First-principles data

Within DFT (r2SCAN), tetragonal MnN (under biaxial strain of +1.6% in the (001) plane) is found to have a strain normal to the (001) plane of -0.777 %.
CaSn2S3 [P-3m1] was studied in DFT (PBEsol), where its volume equals 23.7 Å³ per atom.
Within DFT (LDA), ScSi2 [Cmcm] is found to have a volume of 15.9 Å³ per atom. Experimentally, ScSi2 (P6/mmm) has a volume of 15.02 Å³/atom (diffraction).
Within r²SCAN+SOC, Hf2Ti3Pt [R-3m] is found to have a volume of 18.2 Å³ per atom.
Fe3PtPd2 [Cmmm] was studied in MS1, where its density of states within about 0.2 eV of the Fermi level equals 0.598 states/eV per atom, its spin polarisation near the Fermi level equals -45.47 % and its largest spin moment on one atom equals 3.133 μB.
Zn2SSe [I-42d] (+1% biaxial (110) strain at constant perpendicular cell length) was studied in DFT (PBEsol), where its energy relative to the unstrained cell equals 2.127 meV/atom and its mean in-plane stress, positive in tension equals 1.612 GPa.
BaCa [Fd-3m] (fixed BaSr cell) was studied in DFT (LDA), where its density of states within about 0.2 eV of the Fermi level equals 1.497 states/eV per atom.
Within MS-PBEl, W2GeSi3 [Amm2] is found to have a calculated band gap of 0.00 eV.
Within DFT (r2SCAN), Ru5Ni [P-6m2] (pressure: 5 GPa) is found to have a change in volume of -1.533 %.
Within DFT (r2SCAN), Ta3WCN3 [Pm] is found to have a volume of 10.7 Å³ per atom.
Within DFT (LDA), MoRuHg [I4mm] (fixed MoRuAu cell) is found to have a density of states within about 0.2 eV of the Fermi level of 0.612 states/eV per atom and a mean Fermi velocity of 3.334 10⁵ m/s.
wurtzite MgSe [P63mc] (-2.4% biaxial strain in the (10-10) plane) was studied in DFT (PBEsol), where its volume equals 25.6 Å³ per atom.
Within hybrid DFT (HSE06), Rb2CsKAg4Te4 [C2/m] is found to have a mean distance from K to its 12 nearest neighbours of 3.844 Å and a mean distance from Cs to its 12 nearest neighbours of 3.863 Å.
PdF3 [R-3c] was studied in rMS-RPBEl, where its calculated band gap equals 0.00 eV.
Within AM05, Al4As2PSb [I-4] is found to have a hole mass (harmonic mean over directions) of 0.250 m_e.
Within GW (G0W0 from HSE06), ScAuGe [F-43m] (-1.6% uniaxial strain parallel to [111]) is found to have a calculated smallest direct gap of 1.152 eV.
Within WC, Cs2RbKF4 [P2/m] (fixed Cs2RbTlF4 cell) is found to have a calculated band gap of 5.38 eV.
Within DFT (PBEsol), Sr5Sb2OTe [P4/mmm] (fixed Ba5Sb2OTe cell) is found to have a lowest optical phonon at the zone centre (negative if imaginary) of -62.13 cm⁻¹.
PtAuSn4 [P4/mmm] was studied in DFT (r2SCAN), where its density of states within about 0.2 eV of the Fermi level equals 0.410 states/eV per atom, its Drude plasma energy (mean over directions) equals 5.913 eV, its Drude plasma energy (in the basal plane) equals 5.504 eV, its Drude plasma energy (along c) equals 6.657 eV, its resistivity times mean free path, ρλ (mean over directions) equals 13.48 10⁻¹⁶ Ω m² and its resistivity times mean free path, ρλ (in the basal plane) equals 15.48 10⁻¹⁶ Ω m².
IrGaS [Pmn21] was studied in DFT (PBEsol), where its transverse speed of sound in a polycrystal equals 2.973 km/s and its elastic Debye temperature equals 390.5 K.
Within vdW-DF3-opt2, Hf4ZnSnC2 [P-6m2] is found to have a volume of 16.7 Å³ per atom.
Within DFT (r2SCAN), Zr2SiGeO8 [I-4m2] (under biaxial strain of -1% in the (110) plane) is found to have a static permittivity of 13.4.
Hf2Pd3Ag [P4mm] (+1% strain along [001], no Poisson relaxation) was studied in PET-OMat-S (machine-learned potential), where its lowest optical phonon at the zone centre (negative if imaginary) equals 71.70 cm⁻¹.
Within PET-OMat-S (machine-learned potential), tetragonal BaO2 [I4/mmm] (-4.5% biaxial strain in the (110) plane) is found to have a volume of 16.3 Å³ per atom. Experimentally, unstrained BaO2 (I4/mmm) has a volume of 16.33 Å³/atom (diffraction).